Computed values

## tetragonal Rb2SeCl4IBr in I4mm, (110) biaxial strain, ε = -1.2%
GGA-PBEsol results
⟨ε∞⟩: 4.427
long-wavelength index of refraction (isotropic average): 2.104

## orthorhombic Nb2Sn in Fmmm
r²SCAN results
cell parameter a: 5.022 Å
b-axis length: 5.023 Å
c lattice constant: 9.108 Å
crystallographic density Dx: 8.804 g cm⁻³
average nearest-neighbor distance ⟨dNN⟩: 2.903 Å
average bond length from Nb to its 14 closest atoms: 3.121 Å

## tetragonal TiNbCu6 in P4/mmm
SevenNet-0 (machine-learned potential) results
remark: without LO-TO splitting
highest-frequency Γ mode without LO–TO splitting: 215 cm⁻¹

## rhombohedral HgAl2Se2 in R-3m
r²SCAN results
formation energy per atom: -0.6 eV/atom

## SrAl2O4 in C2, +1.5% biaxial strain in the (010) plane
r²SCAN results
static dielectric constant ε0: 11

## tetragonal HfZrIn in P4/nmm
HSE results
formation energy per atom: -0.2 eV/atom

## monoclinic ordered Hg0.5Cd0.5Se0.75Te0.25 in Pm, (100) biaxial strain, ε = +1.5%
GGA-PBEsol results
strain energy Es: 3.277 meV/atom
avg. in-plane stress (+ = tension): 1.158 GPa

## rhombohedral LuAlCO in R-3m
SevenNet-l3i5+D3(BJ) (machine-learned potential) results
C44: 101.9 GPa
Poisson's ratio νH in the Hill approximation: 0.259
aggregate compressional wave velocity VP: 6.496 km s⁻¹
polycrystalline transverse sound velocity: 3.703 km s⁻¹
θD from the mean sound velocity: 528.0 K

## orthorhombic ordered In1.5Al0.5NP in Amm2
PBEsol+D3 results
volume: 19 Å^3/atom

## tetragonal BaAgAl in P4/nmm, lattice fixed to that of BaAgSn
GGA-PBEsol results
product of resistivity and electron mean free path along the c direction: 34.52 10⁻¹⁶ Ω m²

## NiCuTe in P4/nmm
HSE results
volume: 16 Å^3/atom

## scheelite-type YVO4
PET-MAD-S 1.6 (machine-learned potential) results
volume: 12 Å^3/atom
lab value: YVO4 (I41/amd): volume = 13.28 Å³/atom (diffraction)

## HgZn4Te5 in Imm2
SG4 results
volume: 29 Å^3/atom

## tetragonal CaIr2SiPb in I4mm
vdW-DF-cx results
formation energy per atom: -0.5 eV/atom

## orthorhombic ordered WSi0.5Ge0.5 in Pmmm
PET-OMAD-S (machine-learned potential) results
bulk elastic modulus: 214 GPa

## tetragonal TiTa2Mn3 in P4/mmm
PET-OMat-S (machine-learned potential) results
Hill-averaged shear modulus GH: 87.64 GPa
E_Hill: 230.2 GPa
C11: 383.4 GPa
C12: 118.9 GPa
C13: 115.8 GPa
C33: 381.3 GPa

## tetragonal MgCuZnCdSe4 in I-4
HSE results
volume: 25 Å^3/atom

## BaRu2O6 in P-31m
GGA-PBEsol results
formation energy per atom: -1.6 eV/atom

## tetragonal GaPSe4 in P-42c
rVV10 results
C13: 11.22 GPa
C33: 23.53 GPa
C44: 9.74 GPa
Poisson's ratio νH in the Hill approximation: 0.313

## GaInSe2 in R3m
WC results
remark: doubtful: it includes the strain energy of another functional's geometry
formation energy per atom: -0.4 eV/atom

## TaW3 in Cmcm
r²SCAN results
volume: 16 Å^3/atom

## orthorhombic PbSnO3 in Pnma
GGA-PBEsol results
volume: 13 Å^3/atom
lab value: PbSnO3 (Fd-3m): volume = 15.39 Å³/atom (diffraction)

## trigonal Ca2DyS3 in P-3m1
r²SCAN results
net magnetic moment μ: 0.7 μ_B/atom

## rhombohedral BaB2PbO6 in R-3, (10-10) biaxial strain, ε = +2%
r²SCAN results
volume: 14 Å^3/atom

## orthorhombic CsRbLi4BiSb in Pmm2, at a pressure of 2 GPa
MS2 results
volume: 28 Å^3/atom

## tetragonal CaPdRuSi2 in I-4m2
r2SCAN-L results
volume: 17 Å^3/atom

## tetragonal VPtO4 in I4_1md
AM05 results
remark: not the ground state
theoretical band-gap energy: 0.0 eV

## tetragonal CGe2Pb5 in I-42m
PET-MAD-S 1.6 (machine-learned potential) results
formation energy per atom: 0.6 eV/atom

## Li2CdSnS3Se in Cm
r²SCAN results
theoretical band-gap energy: 2.1 eV

## orthorhombic WAlO4 in Cmmm
mBEEF results
N(E) within ~0.2 eV of EF: 0.171 states/eV per atom

## Hf4PdAl in I422
GGA-PBEsol results
theoretical band-gap energy: 0.0 eV

## trigonal RuIrPbO6 in P312, at a pressure of 8 GPa
GGA-PBEsol results
net magnetic moment μ: 0.1 μ_B/atom